compound	space group	system	method	remark	calculated minimum direct band gap [eV]	measured
In4Se3S	P3m1	-	HSE06@PBE	-	1.110	-
MgCdAsCl	No. 187	-	HSEsol	-	0.487	-
Sc2GaAlO6	Cm	-	PBE0	-	6.058	-
tiemannite (mercury selenide)	-	in the unit cell of CdSe	PBE0	doubtful: the run may have ended in a false, metastable or unconverged electronic or spin state	0.658	unstrained HgSe (F-43m): band gap 0.0 eV (zero-gap material)
BAlN2	No. 156	-	PBE	-	4.455	-
zincblende copper(I) chloride	-	uniaxial [001] strain of +1%	HSE06	-	2.439	unstrained CuCl (F-43m): band gap 3.4 eV (direct)
MgSn3Zn2O6	No. 6	-1.5% (001) biaxial strain, out-of-plane dimension fixed	revPBE+D3(BJ)	-	1.244	-
3R-gallium selenide	-	+3% (0001) biaxial strain, out-of-plane dimension fixed	HSE06@PBE	-	0.879	unstrained GaSe (R3m): band gap 2.01 eV (295 K, photoluminescence peak)
ordered Si0.25Ge0.75	No. 115	(001) plane strained biaxially by +1.2%	PBE	doubtful: the gap is so narrow that the bands may be crossed or inverted	0.176	-
GeSi4C5	I-4m2	-	r2SCAN+D3(BJ)	-	1.934	-
InGaAl2N4	No. 111	-	r2SCAN	-	2.265	-
rocksalt sodium hydride	-	-	HSE06@PBE	-	5.817	-
2H-LiNbS2	P63/mmc	-3.6% uniaxial strain along [11-20], other dimensions held	r2SCAN	-	1.735	-
magnesium metasilicate ilmenite	-	(0001) plane strained biaxially by -1.5%	HSE06+D3(BJ)-ATM	-	8.451	unstrained MgSiO3 (enstatite, Pbca): band gap 8.8 eV (300 K, normal-incidence specular reflectance)
YScInN3	P3m1	-1.5% biaxial strain in the (0001) plane	revPBE	-	1.967	-
SnGeO4	P21/c	-	HSEsol	-	2.367	-
Pb2ZrTiO6 (PZT 50/50)	No. 225	-	HSE06	-	3.880	-
defect chalcopyrite cadmium gallium selenide	No. 82	(001) plane strained biaxially by -2%	r2SCAN	-	1.927	unstrained CdGa2Se4 (I-4): smallest direct gap 2.41 eV (direct, optical absorption)
wurtzite beryllium sulfide	No. 186	-	PBEsol	-	5.026	-
InS (indium monosulfide)	No. 140	uniaxial [001] strain of -0.75%	HSE06@PBE	-	0.751	unstrained InS (β, orthorhombic): smallest direct gap 2.58 eV
cubic perovskite strontium titanate	-	-	GW (G0W0@LDA)	-	3.674	smallest direct gap 3.77 eV (cubic perovskite, single crystal, 300 K, spectroscopic ellipsometry)
CaPbTi2O6	No. 123	-	rSCAN	-	2.449	-
α-germanium telluride	No. 160	(11-20) plane strained biaxially by +0.8%	HSE06@PBE	-	0.829	-
PtZrSSe3	-	2D sheet, both in-plane lattice constants changed by +1.5%	HSE06@PBE	-	1.746	-